| compound | symmetry | case | method | remark | result | experiment |
|---|---|---|---|---|---|---|
| Al3Cu2 (10-10) | #164 | d_slab = 3.6 Å | PBE+D3(BJ) | doubtful: the k-mesh, or the interpolation on it, may be too coarse | electronic density of states near the Fermi level (within about 0.2 eV) 0.571 states/eV per atom | - |
| epsilon-HfH2 (100) | - | d_slab = 5.2 Å | DFT (PBEsol) | - | electronic density of states near the Fermi level (within about 0.2 eV) 0.313 states/eV per atom | - |
| C14 MoBe2 | #194 | neutral Mo_Be (site 2 of 2), 36-atom supercell | DFT (PBEsol) | - | electronic density of states near the Fermi level (within about 0.4 eV) 0.354 states/eV per atom | - |
| CuCo | #166 | - | r2SCAN meta-GGA | - | magnetization M 0.91 μB per atom | - |
| Fe3C2 | I4/mmm | (110) surface, 4.0 Å film | DFT (PBE) | - | mean nearest-neighbour distance 1.892 angstrom; film thickness t from the outermost nuclear positions 2.170 angstrom; shortest interatomic contact 1.879 angstrom | - |
| Si2As2O (010) | #36 | d_slab = 12.6 Å | DFT (PBEsol) | - | IP 5.03 eV | - |
| parkerite-type Bi2Pd3Se2 | - | - | DFT (PBE) | - | electronic density of states near the Fermi level (within about 0.4 eV) 0.342 states/eV per atom | - |
| PbSn3Se2Te2 | #139 | - | LDA (VWN) | - | computed E_gap 0.00 eV | - |
| AlScYN3 | #156 | neutral V_Sc, 24-atom supercell | DFT-LDA | - | average outward relaxation of the first-neighbor shell around the defect 0.122 angstrom; maximum atomic displacement in the host lattice 0.150 angstrom | - |
| ZrGeTe | #129 | - | MACE-MPA-0 (machine-learned potential) | - | mean atomic volume 21.6 Å3/atom | volume = 21.42 Å³/atom (diffraction) |
| Ga2InB3N3P3 | #157 | - | DFT (PBE) | - | theoretical density 4.601 g/cm3; mean nearest-neighbour distance 1.801 angstrom; lattice constant a 5.655 angstrom; c-axis length 5.494 angstrom; average distance between In and its 3 nearest neighbours 2.181 angstrom; average distance between Ga and its 3 nearest neighbours 1.968 angstrom | - |
| BiSbSe3 | #160 | two-dimensional (2D) nanosheet, 3-layer stack | PBE+D3(BJ) | - | cleavage energy 0.41 J m-2 | - |
| SnTi3Y4O14 | #166 | - | DFT (PBEsol) | - | formation energy from the elements -3.24 eV/atom | - |
| PbSiAs2 | R3m | sheet, 3 layers | PBE+D3(BJ) | doubtful | workfunction 3.58 eV | - |
| CoNiSi4 | P4/mmm | - | DFT-LDA | - | electronic density of states near the Fermi level (within about 0.2 eV) 0.184 states/eV per atom | - |
| CuZnO2 | P3m1 | Ga substituting for Zn, 11.1% Ga | r2SCAN meta-GGA | - | lattice constant a 3.201 angstrom; c-axis length 5.252 angstrom; average nearest-neighbor distance at the 4-coordinate dopant site 1.865 angstrom; relative variation of the volume per atom 0.400 % | - |
| Cu2AlInSe4 | I-4 | - | DFT (PBE) | - | theoretical density 5.104 g/cm3; mean nearest-neighbour distance 2.465 angstrom; lattice constant a 5.755 angstrom; c-axis length 11.49 angstrom; average distance between In and its 4 nearest neighbours 2.642 angstrom; average distance between Al and its 4 nearest neighbours 2.441 angstrom | - |
| CrCuOS | #6 | neutral V_Cr (6-fold site), 32-atom supercell | DFT-LDA | doubtful: the moment doesn't fit the electron count, so bands are partly filled on this k-mesh | total magnetic moment per cell 2.388 μ_B; maximum local spin moment 2.550 μ_B | - |
| CdMgTe2 (11-20) | #156 | d_slab = 4.6 Å | DFT-LDA | - | computed E_gap 2.49 eV | - |
| KAgO2 | Cmcm | Sr substituting for K, 25% Sr | r2SCAN+D3(BJ) | - | total magnetic moment per cell 1 μ_B; maximum local spin moment 0.212 μ_B | - |
| TiSi (010) | #65 | d_slab = 12.3 Å | DFT (PBEsol) | - | workfunction 3.64 eV | - |
| delafossite InCuO2 (11-20) | #166 | d_slab = 6.7 Å | DFT (PBE) | - | IP 4.77 eV | - |
| Cs2Te (001) | #62 | d_slab = 17.1 Å | DFT (PBEsol) | - | computed E_gap 1.76 eV | bulk Cs2Te (Pnma): band gap = 3.3 eV |
| HgCd2STe2 (010) | #44 | d_slab = 6.7 Å | DFT-LDA | - | IP 5.34 eV | - |